1. AgI in Fm-3m: PBE+D3(BJ) calculated Eg 0.55 eV [lab value: AgI (phase not stated): band gap 2.9 eV (approximate)]
2. AlCuAg2 in #25: GGA-PBE ρ 8.112 g/cm³, mean nearest-neighbour (NN) spacing 2.740 angstrom, lattice parameter a 4.493 angstrom, b lattice parameter 5.619 angstrom, lattice constant c 4.966 angstrom, average Al-site bond length (12 nearest neighbors) 2.804 angstrom
3. SnCdAu3 in #156, +3.6% shear, axes [11-20] and [0001]: rSCAN DOS within ~0.2 eV of EF 0.271 states/eV per atom
4. B2NP in Cm: revPBE (remark: doubtful: it includes the strain energy of another functional's geometry) formation energy per atom -0.20 eV/atom
5. ordered In0.5Al0.5N in #123: PET-MAD-S 1.6 (machine-learned potential) elastic tensor component C44 197.6 GPa
6. ordered Al1.5Ga1.5N2P in #38: optB88-vdW (remark: doubtful: it includes the strain energy of another functional's geometry) formation energy per atom -0.45 eV/atom
7. In6Te2Se3S in Cm, -3% biaxial strain in the (010) plane: PBE+D3(BJ) d_max from S to its first coordination shell 2.580 angstrom, lattice strain perpendicular to the (010) planes 1.865 %
8. Hf2TiMoSi4 in Pmmm, at 16 GPa: r²SCAN lattice parameter a 3.598 angstrom, b lattice parameter 4.320 angstrom, lattice constant c 7.394 angstrom, ρ 8.858 g/cm³, mean nearest-neighbour (NN) spacing 2.548 angstrom, d_min(Mo–first shell) 2.526 angstrom
9. YAP (AlYO3), -2% strain applied along the [001] axis: PET-OMat-S (machine-learned potential) atomic volume 10.3 Å3/atom [lab value: unstrained AlYO3 (P63/mmc): volume 12.34 Å³/atom (diffraction)]
10. cubic PtK2Br6 in #225: r²SCAN CBM effective mass 0.47 m_0
11. Co in #225, ferromagnetic order: DFT-LDA atomic volume 10.1 Å3/atom [lab value: Co (Fm-3m): volume 11.13 Å³/atom (diffraction)]
12. CuPt in #123: GGA-PBEsol ρ 16.10 g/cm³, mean nearest-neighbour (NN) spacing 2.630 angstrom, lattice parameter a 2.737 angstrom, lattice constant c 3.563 angstrom, smallest separation between any platinum atom and another atom 2.630 angstrom [lab value: CuPt (hongshiite, R-3m): density 15.75 g/cm³]